Calculated properties

Compound & Symmetry & Case & experimental value & Functional & Atomic volume [Å³ per atom] \\
\hline
Na4SeSO8 & F222 & uniaxial [100] strain of -3.6% & - & DFT (r2SCAN) & 13.0 \\
CuGaI4 & P2/m & - & CuGaI4 (I-4): volume 35.91 Å³/atom (diffraction) & r2SCAN+D3(BJ) & 31.0 \\
Si2N2O & Cmc21 & +0.5% uniaxial strain along [001] & unstrained Si2N2O (Cmc21): volume 11.76 Å³/atom (diffraction) & PET-OMAD-S+D3(BJ) (machine-learned potential) & 11.8 \\
Al8PAs6Sb & Pmm2 & - & - & PET-OMAD-S (machine-learned potential) & 23.3 \\
LaCo3B4O12 & R32 & - & - & DFT (PBEsol) & 9.2 \\
NbCo3Li2O8 & P63mc & uniaxial [11-20] strain of +2.4% & - & PET-OMat-S (machine-learned potential) & 9.7 \\
orthorhombic ruthenium diboride & - & uniaxial [001] strain of +1% & unstrained RuB2 (Pmmn): volume 8.97 Å³/atom (diffraction) & DFT (PBEsol) & 8.9 \\
YDy & P-6m2 & - & - & DFT-LDA & 28.8 \\